PBEsol+D3 run on CuSnO2 (P4mm), sheet, 3 layers (remark: doubtful) finished: work function = 5.10 eV
PBE run on RhCuAl4 (I422), (100)-oriented surface, 6.0 Å thick film finished: work function = 4.10 eV
PW91+SOC run on gray antimony (Sb), (0001)-oriented surface, 11.1 Å thick film (remark: doubtful) finished: work function = 4.41 eV; vs measured: Sb (R-3m): work function 4.55 eV (polycrystal, preferred literature value)
PBE run on AgCuNiSn, (110) film, approximately 9 Å thick, with In on the outermost Sn sites finished: work function = 4.42 eV
PBE run on WC-type tantalum(IV) carbide, (11-20)-oriented surface, 6.1 Å thick film finished: work function = 3.97 eV; vs measured: TaC (Fm-3m): work function 3.8 eV
vdW-DF-C09 run on rock salt manganous oxide, (001)-oriented surface, 4.3 Å thick film (remark: not the ground state) finished: work function = 3.01 eV
PBE run on FeCoNi (I4mm), (100)-oriented surface, 3.7 Å thick film finished: work function = 4.32 eV
PBEsol run on hcp elemental magnesium (P63/mmc), (0001)-oriented surface, 12.8 Å thick film finished: work function = 3.75 eV; vs measured: work function 3.84 eV (hcp, (0001) face)
HSEsol run on MnFeSSe (Pmm2), sheet, 1 layer (remark: doubtful: this k-mesh is coarse for a metal) finished: work function = 5.30 eV
PBEsol run on Ru2N (R-3m), (11-20)-oriented surface, 4.1 Å thick film finished: work function = 5.21 eV
AM05 run on Mg2Sn (dimagnesium stannide) (P-62m), (10-10)-oriented surface, 4.9 Å thick film finished: work function = 3.34 eV
MS2 run on GaAl2 (C2/c), (001)-oriented surface, 11.5 Å thick film finished: work function = 4.17 eV
vdW-DF-cx run on TiGeSi (Fdd2), (010) surface, 8.6 Å film finished: work function = 4.03 eV
PBE run on Zr3Te4S2, sheet finished: work function = 4.96 eV
PBEsol run on Na2Li4InSb (R-3m), (10-10)-oriented surface, 6.9 Å thick film finished: work function = 3.13 eV
PBE+rVV10L run on D022 VPd3 (I4/mmm), (100)-oriented surface, 7.6 Å thick film finished: work function = 4.83 eV
PBE run on Nb2AsP (Imm2), (100)-oriented surface, 6.8 Å thick film finished: work function = 4.58 eV
PBE run on CuAl3 (R-3m), (010)-oriented surface, 8.4 Å thick film finished: work function = 3.95 eV
r2SCAN+D3(BJ) run on TiSTe (P3m1), sheet, 2L finished: work function = 5.16 eV
PBEsol run on CoNiCu (Imm2), (100)-oriented surface, 4.9 Å thick film finished: work function = 4.57 eV
PBE run on ScP (scandium monophosphide), (001) film, approximately 11 Å thick, with Ti on the outermost Sc sites finished: work function = 4.23 eV
revPBE run on TiNbGe2Si2 (C2), (100)-oriented surface, 4.3 Å thick film finished: work function = 4.07 eV
vdW-DF-C09 run on PtCoGeSi (P4mm), (110)-oriented surface, 4.6 Å thick film finished: work function = 5.01 eV
PBEsol run on NiFe, (110) film, ≈9-Å-thick layer, film plane {100} in the underlying cubic frame, outermost Fe exchanged for Ru finished: work function = 4.98 eV